Computed values

palladium disulfide (Cc, no. 9)
functional: r²SCAN+rVV10
calculated band gap: 0.99 eV
lab value: PdS2 (Pbca): band gap = 0.7 eV